Compound	Space group	System	lab value	Theory	Volume [Å^3/atom]
VOCl	Pmmn	+1.5% biaxial strain in the (001) plane	unstrained VOCl (Pmmn): volume 16.44 Å³/atom (diffraction)	r2SCAN+D3(BJ)	17
cubic TlCl	Fm-3m	-	TlCl (Pm-3m): volume 29.68 Å³/atom (diffraction)	DFT-PBE	35
cubic Al3ScN4	Pm-3m	-	-	PET-OMat-S (machine-learned potential)	9
tetragonal GaSr2AsN4	P4mm	-	-	PET-OMat-S (machine-learned potential)	15
orthorhombic MoTiH	Amm2	-	-	DFT-PBEsol	11
AlScO3 perovskite	Pnma	under biaxial strain of -0.75% in the (010) plane	unstrained AlScO3 (Pnma): volume 9.30 Å³/atom (293 K, diffraction)	rigid-ion Morse (force field)	9
3C-AlN	-	-	AlN (P63mc): volume 10.43 Å³/atom (diffraction)	DFT-PBE	11
monoclinic ScYN2	P2/m	-	-	DFT-PBEsol	13
zinc blende ZnS	F-43m	+1% biaxial strain in the (001) plane	unstrained ZnS (F-43m): volume 19.78 Å³/atom (diffraction)	DFT (LDA)	19
B2NAs	P-4m2	-0.5% uniaxial strain along [001]	-	GFN1-xTB (tight binding)	10
K2NiF4-type MoSr2O4	-	-	-	DFT-PBE	14
hexagonal CuNi5Ru	P-6m2	-	-	DFT-PBE	12
monoclinic In2GaBN4	Pm	-	-	DFT-PBE	12
orthorhombic Pt3Cs2S2Se2	Fmm2	-	-	DFT-PBEsol	27
rhombohedral Ge3Si2	R3m	under biaxial strain of +3% in the (100) plane	-	SevenNet-l3i5 (machine-learned potential)	23
rhombohedral AlY2Sc2N5	R3m	under biaxial strain of +0.75% in the (0001) plane	-	PET-OMAD-S (machine-learned potential)	12
monoclinic NbTa3ZrHfC6	Cm	-	-	SevenNet-0 (machine-learned potential)	12
orthorhombic SnCu2Ag	Pmm2	-	-	DFT-PBEsol	15
CsCl-type SiRu	-	-	-	AM05+SOC	12
orthorhombic InNiZr2Zn	Cmmm	-	-	PET-OMAD-S (machine-learned potential)	18
hexagonal AlTaTiC	P6_3mc	-	-	MACE-MPA-0 (machine-learned potential)	14
trigonal LuScO3	P3m1	-	-	DFT-r2SCAN	12
tetragonal SnSiGe2	P-4m2	-	-	MACE-MPA-0 (machine-learned potential)	25
orthorhombic PbSrAsI	Pmm2	-	-	PBE+D3(BJ)	45